formula & symmetry & case & method & remark & result & measured \\
\hline
platinum iridium oxide (Pt$_{2}$IrO$_{6}$) & P4$_{2}$/mnm & - & r2SCAN & - & maximum local magnetic moment 0.39 μB; magnetisation μ$_{0M}$ 0.00 T; Fermi-level spin polarization magnitude 0.00 %; energy by which FM order is favored over the best competing order -15 meV per magnetic atom & - \\
AgCdAlTe3 & C2221 & - & Meep, on r²SCAN with the gap of HSE06 & - & WGP extinction ratio at 248 nm 41.6 dB; WGP transmission T (λ = 248 nm) 41 % & - \\
calcite-type aluminum orthoborate & - & - & r2SCAN & - & heat of formation -2.96 eV per atom & - \\
lithium palladium antimonide (LiPdSb) & P6$_{3}$/mmc & - & r2SCAN & - & volume 17.8 Å³ per atom & - \\
LiTiO2 & Fd-3m & no spin & r2SCAN & - & mass density 4.02 g/cm³; total DOS at the Fermi energy 0.463 per eV per atom & LiTiO2 (Fm-3m): density = 3.8 g/cm³ (powder, cubic, disordered Li and Ti) \\
Pt4SeS3 & I-42m & (100) surface & r2SCAN & - & surface energy γ 1.10 J/m² & - \\
cerium tantalum sulfide (CeTa$_{3}$S$_{6}$) & P6$_{3}$22 & temperature: 300 & r2SCAN & without scattering by spins & largest principal value of the r2SCAN BTE lattice thermal conductivity tensor at 300 K 14.30 W/(m·K); average LTC at 300 K excluding isotope scattering, from r2SCAN Boltzmann transport calculations 11.21 W/(m·K); r2SCAN-BTE κ$_{l}$ ∥ a at 300 K 14.30 W/(m·K); r2SCAN lattice thermal conductivity κ$_{L}$ in the b direction at 300 K from the phonon Boltzmann equation 14.30 W/(m·K); κ$_{ph}$ ∥ c (300 K, BTE, r2SCAN) 4.31 W/(m·K) & - \\
gadolinium yttrium oxide (Gd$_{3}$YO$_{6}$) & Ia$\bar{3}$ & - & r2SCAN & - & volume 15.5 Å³ per atom & - \\
sodium lead nickel oxide (Na$_{2}$PbNiO$_{4}$) & C2/c & - & r²SCAN+U & - & bulk modulus 104 GPa & - \\
RbTlSnTeS$_{2}$ & Pnma & - & optB86b-vdW & - & magnetization M 0.00 μB/atom & - \\
CuGeAsS & R3m & - & HSE06 & - & magnetization M 0.00 μB/atom & - \\
VO (vanadium monoxide) & P6$_{3}$/mmc & - & r²SCAN+U & - & volume 10.0 Å³ per atom & VO (Fm-3m): volume = 8.74 Å³/atom (diffraction) \\